Formula	Space group	Functional	Calculated band gap [eV]	expt.
double perovskite LiBa2ReO6	-	r²SCAN	2.3	-
Al2Ge2O7	C2/c	HSE	5.6	-
SrAg2Sn2Cl8	Pnn2	HSE	4.0	-
zinc germanium nitride	P-4m2	r2SCANh	2.4	ZnGeN2 (Pna21): band gap = 3.2 eV (powder, diffuse reflectance at room temperature)